With PBE0@PBE, we obtain for α-quartz SiO2 a calculated bandgap of 8.5 eV. When it is measured, the band gap is 9.0 eV (quartz, approximate).

Calculations on Pb2 S1 Se1(11-20) surface (space group P3m1, No. 156) (5.0 Å thin film) with r2SCAN yield a calculated bandgap of 2.0 eV. Experiment gives bulk PbS0.5Se0.5 (alloy, Fm-3m) a band gap of 0.33 eV (300 K).